Simulation summary

* T′-phase Nd2CuO4, -3% biaxial strain in the (001) plane: MACE-MPA-0 (machine-learned potential) energy relative to the unstrained structure 26.14 meV/atom, average in-plane stress (tensile positive) -10.44 GPa
* monoclinic Ga4PSb2As [No. 6]: MACE-MPA-0 (machine-learned potential) formation enthalpy -0.2 eV per atom
* rhombohedral ScAl2GaO6 [No. 146]: DFT-PBEsol formation enthalpy -2.9 eV per atom
* Ga3AlSb4 [Amm2], at 1.5 GPa: DFT-PBEsol hole effective mass m_h* harmonically averaged over directions 0.062 m0
* trigonal La5ScO9 [No. 156]: AM05 m_e* 1.76 m0
* trigonal MgCdZnO3 [No. 156]: DFT (LDA) formation enthalpy -1.8 eV per atom
* hexagonal BAs [No. 187]: rev-vdW-DF2 atomic volume 18 Å³/atom; vs lab value: BAs (F-43m): volume = 13.63 Å³/atom (diffraction)
* hexagonal ordered Ta0.5Nb0.5C [No. 187]: DFT-PBEsol DOS near E_F (about ±0.2 eV) 0.790 states/eV per atom, mean magnitude of the group velocity on the Fermi surface 3.477 10⁵ m/s
* Heusler ZnCo2Ge, on the lattice of FeCo2Ge: DFT-PBEsol magnetic moment per atom 0.0 μB/atom
* orthorhombic Fe2CoPt [No. 38]: MACE-MPA-0 (machine-learned potential) atomic volume 13 Å³/atom
* Nb2Si3C3Sn2 [R3m]: optB86b-vdW calculated energy gap 0.0 eV
* monoclinic In [No. 12]: DFT-r2SCAN atomic volume 27 Å³/atom; vs lab value: In (I4/mmm): volume = 25.49 Å³/atom (diffraction)
* orthorhombic TiTaC2 [No. 59], +1.6% uniaxial strain along [100]: DFT-PBEsol lowest optical phonon frequency at Γ (imaginary shown as negative) 129.2 cm⁻¹
* monoclinic Na2ZnHfO4 [No. 12], +2.4% shear strain between [010] and [100]: DFT-r2SCAN energy relative to the unstrained structure 1.010 meV/atom, τ 1.170 GPa
* IrAl [P3m1]: DFT-PBE DOS near E_F (about ±0.2 eV) 0.518 states/eV per atom
* tetragonal LaSiGeTaO8 [No. 119], +1.5% biaxial strain in the (100) plane, other dimensions held: DFT-PBEsol (remark: doubtful) hole effective mass m_h* harmonically averaged over directions 0.946 m0, energy relative to the unstrained structure 7.976 meV/atom
* Pb2ZrTiO6 [P4/mmm]: DFT-r2SCAN (remark: doubtful: it includes the strain energy of another functional's geometry) formation enthalpy -2.6 eV per atom
* rhombohedral Cs2TlMnF6 [No. 166]: PBE+U formation enthalpy -2.7 eV per atom
* tetragonal PbFe2SnO6 [No. 123]: DFT-PBE formation enthalpy -1.1 eV per atom
* beta-TiPt: BLYP (remark: without LO-TO splitting) highest phonon wavenumber at q = 0 (without LO–TO splitting) 99 cm⁻¹
* monoclinic In2GaAlO6 [No. 8]: DFT-PBEsol formation enthalpy -2.0 eV per atom
* trigonal PtS2 [No. 164]: GFN1-xTB (tight binding) lowest optical phonon frequency at Γ (imaginary shown as negative) -237.7 cm⁻¹
* Sc2Cd3SnO8 [Cm]: SevenNet-0 (machine-learned potential) atomic volume 14 Å³/atom
* cubic K [No. 229]: optB88-vdW atomic volume 62 Å³/atom; vs lab value: volume = 75.62 Å³/atom (diffraction)
* rhombohedral Sc6GaN7 [No. 166]: DFT-PBE atomic volume 11 Å³/atom
* cubic InScO3 [No. 221]: SevenNet-l3i5 (machine-learned potential) (remark: without LO-TO splitting) highest phonon wavenumber at q = 0 (without LO–TO splitting) 619 cm⁻¹
* hexagonal HfTaN2 [No. 187], at 4 GPa: rSCAN atomic volume 11 Å³/atom
* tetragonal ordered HgS0.6Se0.4 [No. 119]: DFT-PBEsol (remark: without LO-TO splitting) highest phonon wavenumber at q = 0 (without LO–TO splitting) 258 cm⁻¹
* trigonal ThSn2O6 [No. 162]: DFT-r2SCAN volumetric mass density 7.501 g/cm3, average nearest-neighbor distance 2.100 Å, a-axis lattice constant 5.364 Å, c lattice constant 5.024 Å, mean distance between the tin site and the 6 closest atoms 2.068 Å
* orthorhombic ZrGeO4 [No. 65]: DFT-r2SCAN formation enthalpy -2.7 eV per atom
* NaH4GaO4 [P2/m]: PBE+D3(BJ) calculated minimum direct band gap 3.091 eV
* tetragonal Sr2RuSnO6 [No. 123]: DFT-PBE (remark: doubtful: the cell isn't fully relaxed) atomic volume 13 Å³/atom